Computed values

TiBiFe2O6 [R3] / DFT-PBEsol / DOS at EF: 1.258 states/eV per atom / spin polarization around the Fermi energy: 16.10 % / maximum site-projected spin moment: 3.575 Bohr magnetons
SnGeO4 [P2/c], +2% biaxial strain in the (001) plane / SCAN / calculated minimum direct band gap: 1.432 eV
HfSiO4 [F-43m] / DFT-PBE (remark: doubtful) / mean atomic volume: 24 Å3/atom [experiment: HfSiO4 (I41/amd): volume = 10.73 Å³/atom (diffraction)]
rhombohedral AlNi [R-3m], -0.8% equibiaxial strain in (0001) / DFT (LDA) / mean atomic volume: 12 Å3/atom [experiment: unstrained AlNi (Pm-3m): volume = 11.96 Å³/atom (diffraction)]
PbZrO3 [Amm2] / DFT-PBE / formation energy from the elements: -2.5 eV/atom
tetragonal SnSi4C5 [I-4m2] / DFT-PBE (remark: doubtful) / average ε∞: 7.585 / direction-averaged n(0): 2.754
tetragonal Al2FeRu [P4/mmm] / DFT-PBEsol / DOS within ~0.2 eV of EF: 0.947 states/eV per atom / ⟨vF⟩: 3.514 10⁵ m/s / spin polarization around the Fermi energy: -47.87 % / maximum site-projected spin moment: 0.870 Bohr magnetons
Bi2InSbS6, sheet / HSE06@PBE (remark: doubtful) / valence band maximum below the vacuum level: 6.2 eV
Sr2ZrHfO6 [Amm2] / SevenNet-l3i5 (machine-learned potential) / mean atomic volume: 15 Å3/atom
SnPbGe2 [P-4m2] / rSCAN (remark: doubtful) / DOS within ~0.2 eV of EF: 0.072 states/eV per atom
trigonal GaIn2As3 [P3m1], fixed In2GaP3 cell / DFT-PBEsol (remark: without LO-TO splitting) / highest Γ-point phonon frequency: 283 cm⁻¹
monoclinic NbTaC2 [Cm], ε_[001] = -1%, uniaxial / DFT-PBEsol / DOS within ~0.4 eV of EF: 0.331 states/eV per atom / total energy per atom referenced to zero strain: 1.646 meV/atom / tension-positive uniaxial stress: -4.982 GPa
RuCu [P-6m2] / DFT (LDA) / in-plane ρ0 × λ (⊥ c): 4.126 10⁻¹⁶ Ω m² / ρ0λ along c: 5.960 10⁻¹⁶ Ω m²
orthorhombic Ni3Pd2Co [Amm2] / DFT-PBE / DOS within ~0.2 eV of EF: 1.395 states/eV per atom / spin polarization around the Fermi energy: -76.54 % / maximum site-projected spin moment: 1.931 Bohr magnetons
GeSb2STe3, isolated sheet, uniaxial strain of -1.5% in the sheet plane, transverse to the shortest primitive vector / GLLB-SC / calculated minimum direct band gap: 0.848 eV
cubic TlCu2Lu [Fm-3m] / PBE+D3(BJ) / mean atomic volume: 17 Å3/atom
BePTe3, isolated sheet / revPBE / calculated electronic band gap: 0.5 eV
InAsO4 [P3121] / HSE03 / calculated electronic band gap: 4.0 eV
CdCl2-type NiI2 [R-3m] / DFT (LDA) (remark: not the ground state) / maximum site-projected spin moment: 0.728 Bohr magnetons [experiment: ordered moment = 1.6 μB (for Ni, 4.2 K, neutron diffraction)]
MnPtAgAl [F-43m] / DFT (LDA) / mean atomic volume: 14 Å3/atom
tetragonal In2AlP2As [I-4m2] / PET-OMAD-S (machine-learned potential) / Voigt–Reuss–Hill shear modulus: 30.61 GPa / VRH-averaged elastic modulus E: 79.60 GPa / elastic modulus C11: 115.4 GPa / elastic modulus C12: 31.54 GPa / elastic modulus C13: 52.72 GPa / elastic modulus C33: 92.29 GPa
PtCu2Al [C2/m], -1% uniaxial strain along [100] / DFT-PBE / DOS within ~0.2 eV of EF: 0.306 states/eV per atom / ⟨vF⟩: 8.288 10⁵ m/s / total energy per atom referenced to zero strain: 0.492 meV/atom / tension-positive uniaxial stress: -1.144 GPa
monoclinic Mo3TaCN [Cm], +1.5% equibiaxial strain in (001) / DFT-r2SCAN / mean atomic volume: 13 Å3/atom
S2MoO9 [Cmmm] / PET-OMat-S (machine-learned potential) / compression modulus: 152 GPa
Y3Se4, isolated sheet / rSCAN (remark: doubtful: it includes the strain energy of another functional's geometry) / formation energy from the elements: -2.1 eV/atom
hexagonal TiO2 [P6_422], -3% equibiaxial strain in (0001) / DFT-PBEsol / calculated minimum direct band gap: 3.550 eV [experiment: unstrained TiO2 (anatase, I41/amd): smallest direct gap = 3.5 eV]
monoclinic AlInO3 [Cm], ε_[001] = -2.25%, uniaxial / SevenNet-l3i5 (machine-learned potential) / mean atomic volume: 12 Å3/atom
beta-NaFeO2-type ZnGeN2 / GLLB-SC / calculated minimum direct band gap: 2.777 eV [experiment: band gap = 3.3 eV (approximate value)]
Sn2GePb [Pmm2], +2.4% shear strain between [010] and [001] / DFT-PBEsol / mean nearest-neighbour distance: 2.736 Å / minimum distance from Sn to its nearest neighbors: 2.696 Å / first-shell Sn bond distance (max.): 2.875 Å
tetragonal Sn4SSe3 [P4/mmm] / revTPSS / formation energy from the elements: -0.5 eV/atom
monoclinic ZrCe3O8 [C2/m], under 5 GPa / SevenNet-l3i5 (machine-learned potential) / mean atomic volume: 13 Å3/atom
hexagonal CaBa3 [P6_3/mmc] / DFT-PBEsol / mean atomic volume: 48 Å3/atom